DFT results

vdW-DF3-opt2 predicts that NbTi3Ge2 (I4mm) has a volume of 16.0 Å³/atom.

DFT-r2SCAN predicts that Cd2Hg2MgS5 (Imm2) has a volume of 25.1 Å³/atom.

PBEsol+D3(BJ) predicts that InCs2As (Amm2) has a volume of 39.2 Å³/atom.

DFT (LDA) gives boron subphosphide (R-3m) (at 15 GPa) a volume of 8.0 Å³/atom.

r²SCAN+rVV10 predicts that TiZrHfSe6 (P312) has a volume of 24.4 Å³/atom.

DFT-r2SCAN predicts that cubic cadmium(II) selenide (F-43m) ((110) plane strained biaxially by -3%) has a volume of 28.0 Å³/atom. When unstrained CdSe (P63mc) is measured, the volume is 28.05 Å³/atom (diffraction).

DFT-HSE06 gives RhWO4 (Cmmm) a volume of 10.8 Å³/atom.

DFT (LDA) predicts that AuSbO4 (I-4) has a volume of 14.4 Å³/atom.

r²SCAN50 predicts that lithium aluminum diselenide (P-4m2) has a volume of 22.2 Å³/atom.

DFT-PBEsol predicts that SnFeMn2 (F-43m) (remark: doubtful) has a volume of 13.0 Å³/atom.

r²SCAN+SOC predicts that PdPt3 (I4/mmm) has a volume of 15.2 Å³/atom.

DFT-HSE06 predicts that InNi5 (Cmmm) (remark: doubtful: it relaxed to a cell whose proportions differ from the given one's by over 8%) has a volume of 12.6 Å³/atom.

SevenNet-l3i5 (machine-learned potential) gives WSiC2 (P63mc) a volume of 11.6 Å³/atom.

SevenNet-0 (machine-learned potential) predicts that scandium sesquioxide (Pbcn) has a volume of 11.6 Å³/atom. In experiments on Sc2O3 (Ia-3), the volume is 11.96 Å³/atom (diffraction).

PET-MAD-S 1.6+D3(BJ) (machine-learned potential) gives Hg3Cd4MgSe8 (P3m1) a volume of 28.4 Å³/atom.

CHGNet 0.3.0 (machine-learned potential) gives InAcF6 (R-3m) (at 8 GPa) a volume of 13.4 Å³/atom.

DFT-r2SCAN gives C54 titanium disilicide a volume of 14.0 Å³/atom. Experimentally, it has a volume of 14.14 Å³/atom (diffraction).

DFT-HSE06 gives NiTa (P4/nmm) a volume of 14.2 Å³/atom.

MACE-MPA-0 (machine-learned potential) predicts that LaCaBa10 (I4/mmm) ((100) plane strained biaxially by -1%) has a volume of 56.8 Å³/atom.

rVV10 gives gallium monotelluride (R-3m) (uniaxial strain ε = -1.5% along [11-20]) a volume of 31.4 Å³/atom. In experiments on unstrained GaTe (C2/m), the volume is 29.94 Å³/atom (diffraction).

PET-MAD-S 1.6 (machine-learned potential) gives CsAgPo (P4/nmm) a volume of 38.0 Å³/atom.

DFT-PBEsol predicts that GeSiCSn (P3m1) (at 5 GPa) has a volume of 17.5 Å³/atom.

r²SCAN+D4 predicts that La2Br4ICl (Amm2) has a volume of 32.4 Å³/atom.

PET-MAD-S 1.6 (machine-learned potential) gives GeSi5 (Imm2) (uniaxial strain ε = -2.25% along [010]) a volume of 20.3 Å³/atom.

BEEF-vdW gives PtN2O2 (R-3m) (+1.5% biaxial strain in the (0001) plane) a volume of 15.4 Å³/atom.

DFT-PBEsol predicts that Al2Ga5P3Sb4 (R3m) (at 1.5 GPa) has a volume of 24.3 Å³/atom.

DFT-PBEsol gives CdPbTe2 (R-3m) a volume of 30.1 Å³/atom.

DFT-r2SCAN predicts that Zn4Hf4Bi3Sb (I4mm) has a volume of 22.0 Å³/atom.

r²SCAN+D3(BJ)-ATM gives RuCaSr2O6 (I4/m) a volume of 13.4 Å³/atom.

vdW-DF3-opt1 predicts that wurtzite-derived Mg2SbN3 has a volume of 13.6 Å³/atom.

DFT-PBEsol gives SnRb2TeO6 (R3) a volume of 16.7 Å³/atom.

PET-OMAD-S (machine-learned potential) predicts that Zr2C (P-31m) has a volume of 16.4 Å³/atom.